{"compound": "BeCN2", "space_group": "#167", "method": "DFT-r2SCAN", "E_form [eV per atom]": -0.43}
{"compound": "V4CP3", "space_group": "P63/mmc", "method": "DFT-r2SCAN", "E_form [eV per atom]": -0.85}
{"compound": "Na4Mn4P3N", "space_group": "#59", "method": "DFT-r2SCAN", "ρ [g cm⁻³]": 3.25, "energy above the lowest-energy combination of other phases [meV/atom]": 43, "cohesive energy of the solid [eV per atom]": 3.28}
{"compound": "Y3BiS6", "space_group": "#11", "method": "r2SCAN+D4", "cell volume per atom [A^3/atom]": 26.9}
{"compound": "spinel Lu2MgS4", "method": "DFT-PBE", "ρ [g cm⁻³]": 5.01, "energy above the lowest-energy combination of other phases [meV/atom]": -11, "cohesive energy of the solid [eV per atom]": 5.03}
{"compound": "K2PtS", "space_group": "#164", "method": "DFT-r2SCAN", "cell volume per atom [A^3/atom]": 28.5}
{"compound": "ScAsO3", "space_group": "#160", "method": "DFT-r2SCAN", "magnetization M [μB per atom]": 0.00}
{"compound": "Tb3ONSe2", "space_group": "C2/m", "method": "r2SCANh", "cell volume per atom [A^3/atom]": 20.9}
{"compound": "MnVO4", "space_group": "#13", "method": "r2SCAN+U", "maximum local magnetic moment [μ_B]": 3.27, "magnetic polarization J [T]": 0.79, "magnitude of the spin polarisation of the Fermi-level density of states [%]": 100, "energy gain of the FM state over the most stable alternative spin configuration [meV per magnetic atom]": 17}
{"compound": "NaBrF2", "space_group": "R-3m", "method": "DFT-PBE", "E_form [eV per atom]": -1.68}
{"compound": "Cu3Ga", "space_group": "#221", "method": "DFT-r2SCAN", "ρ [g cm⁻³]": 8.91, "energy above the lowest-energy combination of other phases [meV/atom]": 10, "cohesive energy of the solid [eV per atom]": 3.73, "density of states at the Fermi level [per eV per atom]": 0.28}
{"compound": "PaCo2Be2", "space_group": "#139", "method": "DFT-r2SCAN", "E_form [eV per atom]": -0.18}
{"compound": "Th2Mn3Ge2C2", "space_group": "#139", "method": "DFT-r2SCAN", "cell volume per atom [A^3/atom]": 16.9}
{"compound": "Li2TcCl6", "space_group": "#5", "method": "DFT-r2SCAN", "maximum local magnetic moment [μ_B]": 2.06, "magnetic polarization J [T]": 0.00, "energy gain of the FM state over the most stable alternative spin configuration [meV per magnetic atom]": -5.4}
{"compound": "KLaTc2O6", "space_group": "Fm-3m", "method": "DFT-r2SCAN", "maximum local magnetic moment [μ_B]": 1.42, "magnetic polarization J [T]": 0.00, "energy gain of the FM state over the most stable alternative spin configuration [meV per magnetic atom]": -433.3}
{"compound": "TlSe-type TlInSe2", "method": "r2SCAN+rVV10", "ρ [g cm⁻³]": 7.11, "energy above the lowest-energy combination of other phases [meV/atom]": -41, "cohesive energy of the solid [eV per atom]": 3.27, "experimental value": "density 7.18 g/cm³ (tetragonal, single crystal, 293 K)"}
{"compound": "RbPbSb", "space_group": "#44", "method": "r2SCAN+rVV10", "minimum optical phonon frequency at q = 0 [cm-1]": 31, "highest Γ-point phonon frequency including LO–TO splitting [cm-1]": 167}
{"compound": "Mg2Ni3O8", "space_group": "#12", "method": "r2SCAN+U", "E_form [eV per atom]": -1.46}
{"compound": "Li2S", "space_group": "P-62m", "method": "DFT-HSE06", "cell volume per atom [A^3/atom]": 14.1, "experimental value": "Li2S (Fm-3m): volume 15.62 Å³/atom (diffraction)"}
{"compound": "CsPO3", "space_group": "#62", "method": "DFT-HSE06", "theoretical band-gap energy [eV]": 6.82}
{"compound": "NaPt6Zn4In", "space_group": "#139", "method": "DFT-r2SCAN", "theoretical band-gap energy [eV]": 0.00}
{"compound": "AgAu2Sn2", "space_group": "#164", "system": "spin-unpolarized", "method": "DFT-r2SCAN", "shear elastic modulus [GPa]": 15, "E-modulus [GPa]": 41}
{"compound": "PbLaO2(NO3)", "space_group": "Cm", "method": "DFT-HSE06", "theoretical min. direct gap [eV]": 3.43}
{"compound": "Lu2MgTiO6", "space_group": "#12", "method": "DFT-HSE06", "theoretical min. direct gap [eV]": 3.30}
{"compound": "CaIr3Si2", "space_group": "#74", "method": "DFT-r2SCAN", "cell volume per atom [A^3/atom]": 16.1}
{"compound": "α-AgGaO2", "space_group": "R-3m", "method": "DFT-HSE06", "theoretical band-gap energy [eV]": 2.03, "experimental value": "band gap 2.38 eV (α, delafossite)"}
{"compound": "TlCu2FeS3", "space_group": "#28", "method": "DFT-r2SCAN", "cell volume per atom [A^3/atom]": 19.6}
{"compound": "SrV3S6", "space_group": "C2/m", "method": "DFT-r2SCAN", "E_form [eV per atom]": -1.42}
{"compound": "La4NiMn3O12", "space_group": "C2/m", "method": "r2SCAN+rVV10", "E_form [eV per atom]": -3.00}
{"compound": "CsPbBr3", "space_group": "#63", "method": "r2SCAN+rVV10", "magnetization M [μB per atom]": 0.00}
{"compound": "Sc4ZnGa", "space_group": "P4mm", "method": "DFT-r2SCAN", "maximum local magnetic moment [μ_B]": 0.32, "magnetic polarization J [T]": 0.19, "magnitude of the spin polarisation of the Fermi-level density of states [%]": 47, "energy gain of the FM state over the most stable alternative spin configuration [meV per magnetic atom]": 3}
{"compound": "SrGd2Fe2O7", "space_group": "#36", "method": "r2SCAN+U", "cell volume per atom [A^3/atom]": 12.5}